Computed values

r²SCAN0 run on caesium difluorophosphate (CsPO2F2) (space group Pnma, No. 62) finished: calculated smallest direct gap = 8.50 eV, mass per unit volume = 3.41 g/cm³, energy relative to the most stable decomposition products = 5 meV per atom
hybrid DFT (HSE06) run on YInSe2 (space group R-3m, No. 166) finished: calculated smallest direct gap = 2.13 eV, mass per unit volume = 5.24 g/cm³, energy relative to the most stable decomposition products = 36 meV per atom
DFT (r2SCAN) run on lithium nitridoferrate(III) (Li3FeN2) (space group P1, No. 1) finished: calculated smallest direct gap = 1.15 eV
r²SCAN+rVV10 run on RbScVF6 (space group Imma) finished: calculated smallest direct gap = 1.26 eV
hybrid DFT (HSE06) run on Rb3Y2Ta3O12 (space group Cm, No. 8) finished: calculated smallest direct gap = 4.71 eV
hybrid DFT (HSE06) run on SbNS2F6 (space group C2/m, No. 12) finished: calculated smallest direct gap = 3.07 eV
hybrid DFT (HSE06) run on arsenopyrite-type rhodium diphosphide finished: calculated smallest direct gap = 1.16 eV
hybrid DFT (HSE06) run on CsH4F5 (space group Fdd2, No. 43) finished: calculated smallest direct gap = 9.72 eV
DFT (PBE) run on La2CdO2Se2 (space group P4_2/nmc, No. 137) finished: calculated smallest direct gap = 1.97 eV; vs observed: band gap 3.3 eV (tetragonal, approximate)
hybrid DFT (HSE06) run on hexagonal Al4SiC4 finished: calculated smallest direct gap = 2.66 eV; vs observed: smallest direct gap 3.2 eV (hexagonal wurtzite-type Al4SiC4, phase modulated spectroscopic ellipsometry)
hybrid DFT (HSE06) run on LiBaInSb2 (space group I-4m2, No. 119) finished: calculated smallest direct gap = 0.57 eV
r²SCAN0 run on Cs2ThCl6 (space group Fm-3m, No. 225) finished: calculated smallest direct gap = 7.62 eV, mass per unit volume = 3.71 g/cm³, energy relative to the most stable decomposition products = 16 meV per atom
hybrid DFT (HSE06) run on CaZrO3 (space group R-3) finished: calculated smallest direct gap = 6.55 eV
HSEsol run on Li2CdSiSe4 (space group I-4) finished: calculated smallest direct gap = 3.52 eV, mass per unit volume = 4.13 g/cm³, energy relative to the most stable decomposition products = 6 meV per atom
DFT (r2SCAN) run on La3WN5 (space group Amm2, No. 38) finished: calculated smallest direct gap = 1.43 eV
hybrid DFT (HSE06) run on NaLi2As (space group P6_3/mmc, No. 194) finished: calculated smallest direct gap = 1.54 eV
r²SCAN+U run on TiRuO4 (space group P-42_1m, No. 113) finished: calculated smallest direct gap = 0.43 eV
hybrid DFT (HSE06) run on KCu3Te2 (space group C2/m) finished: calculated smallest direct gap = 1.44 eV
hybrid DFT (HSE06) run on RaZnTe2 (space group Cmc21) finished: calculated smallest direct gap = 1.92 eV
DFT (r2SCAN) run on strontium hexafluorozirconate (SrZrF6) (space group P4_2/m, No. 84) finished: calculated smallest direct gap = 7.38 eV
DFT (r2SCAN) run on LiAgSnF6 (space group Pc, No. 7) finished: calculated smallest direct gap = 3.05 eV
hybrid DFT (HSE06) run on ordered Hg0.5Cd0.5Se (space group P2_12_12_1, No. 19) finished: calculated smallest direct gap = 1.10 eV
r²SCAN+rVV10 run on chromium difluoride dioxide (CrO2F2) (space group P2_1/c, No. 14) finished: calculated smallest direct gap = 2.87 eV
DFT (r2SCAN) run on Ca2B2O5 (space group P-1) finished: calculated smallest direct gap = 5.33 eV
DFT (r2SCAN) run on calcium metaborate (CaB2O4) (space group Ama2, No. 40) finished: calculated smallest direct gap = 7.41 eV
r²SCAN0 run on Si2O3(SO4) (space group C2) finished: calculated smallest direct gap = 9.16 eV, mass per unit volume = 2.58 g/cm³, energy relative to the most stable decomposition products = -31 meV per atom
DFT (r2SCAN) run on Rb2CoH5 (space group Fmm2, No. 42) finished: calculated smallest direct gap = 0.56 eV
DFT (r2SCAN) run on ThPtGe (space group F-43m, No. 216) finished: calculated smallest direct gap = 0.35 eV
DFT (PBEsol) run on BaZnGe2Se6 (space group P1, No. 1) finished: calculated smallest direct gap = 1.42 eV
r²SCAN+U run on LiCoVSiO6 (space group C2, No. 5) finished: calculated smallest direct gap = 2.44 eV
hybrid DFT (HSE06) run on Ba2La2Th2O9 (space group C2/m, No. 12) finished: calculated smallest direct gap = 5.17 eV
r²SCAN+rVV10 run on HgPt2I6 (space group Pc, No. 7) finished: calculated smallest direct gap = 1.44 eV